Simulation summary

At the r²SCAN level, β-Fe<sub>2</sub>PO<sub>5</sub> (+1.6% uniaxial strain along [001], other dimensions held) shows a mean density of states in a window of roughly ±0.4 eV centred on E<sub>F</sub> of 0.134 states/eV per atom, a highest spin moment of any atom of 3.903 μ_B, an E<sub>strained</sub> − E<sub>unstrained</sub> of 1.679 meV per atom and a tension-positive uniaxial stress of 3.517 GPa. As measured, unstrained Fe2PO5 (Pnma) has an ordered moment of 4.22 μB (for Fe, the larger of two iron sites, at 12.1 K).
At the PBEsol level, Ti<sub>3</sub>TaSi<sub>8</sub> in C222 shows a mean density of states in a window of roughly ±0.4 eV centred on E<sub>F</sub> of 0.280 states/eV per atom.
According to PBE, Au<sub>2</sub>CuSn<sub>3</sub> in P6<sub>3</sub>/mcm (+3% biaxial strain in the (0001) plane) has a mean density of states in a window of roughly ±0.4 eV centred on E<sub>F</sub> of 0.401 states/eV per atom, an E<sub>strained</sub> − E<sub>unstrained</sub> of 16.60 meV per atom and an average in-plane normal stress (+ tensile, − compressive) of 3.515 GPa.
According to revPBE, ZrTaCu<sub>2</sub> in P4mm has a mean density of states in a window of roughly ±0.4 eV centred on E<sub>F</sub> of 0.925 states/eV per atom.
According to vdW-DF2, Hf<sub>2</sub>WMo<sub>3</sub>N<sub>6</sub> in P3m1 (-0.8% uniaxial strain along [0001]) has a mean density of states in a window of roughly ±0.4 eV centred on E<sub>F</sub> of 0.413 states/eV per atom.
At the LDA level, Sn5Ge11 in Pmm2 (-0.75% biaxial strain in the (010) plane) shows a mean density of states in a window of roughly ±0.4 eV centred on E<sub>F</sub> of 0.058 states/eV per atom.
At the r2SCAN+D3(BJ) level, NbW<sub>3</sub>Se<sub>8</sub> in Pmm2 (-3% uniaxial strain along [100]) shows a mean density of states in a window of roughly ±0.4 eV centred on E<sub>F</sub> of 0.252 states/eV per atom, an E<sub>strained</sub> − E<sub>unstrained</sub> of 11.72 meV per atom and a tension-positive uniaxial stress of -6.151 GPa.
At the LDA level, NbCu<sub>5</sub> in R-3c shows a mean density of states in a window of roughly ±0.4 eV centred on E<sub>F</sub> of 0.550 states/eV per atom.
According to LDA, zeta phase FeZn<sub>13</sub> (-1% biaxial strain in the (001) plane) has a mean density of states in a window of roughly ±0.4 eV centred on E<sub>F</sub> of 0.308 states/eV per atom, a spin polarisation near the Fermi level of -6.94 % and a highest spin moment of any atom of 0.345 μ_B.
According to SCAN, Fe (iron) in I4/mmm (+2% biaxial strain in the (001) plane, other dimensions held) has a mean density of states in a window of roughly ±0.4 eV centred on E<sub>F</sub> of 1.166 states/eV per atom and a highest spin moment of any atom of 2.486 μ_B. In experiments on unstrained Fe (γ, Fm-3m), the ordered moment is 0.7 μB (for Fe, neutron diffraction).
At the PBE level, Ti8C5 in R-3m (+1.5% uniaxial strain along [0001], other dimensions held) shows a mean density of states in a window of roughly ±0.4 eV centred on E<sub>F</sub> of 0.521 states/eV per atom, an E<sub>strained</sub> − E<sub>unstrained</sub> of 2.538 meV per atom and a tension-positive uniaxial stress of 4.343 GPa.
At the r²SCAN level, HfNbSi<sub>2</sub>O<sub>8</sub> in P2 (-2.4% uniaxial strain along [100]) (remark: doubtful: the average over energy may be far from the value at the Fermi level itself, and can even change the other way) shows a mean density of states in a window of roughly ±0.4 eV centred on E<sub>F</sub> of 0.308 states/eV per atom.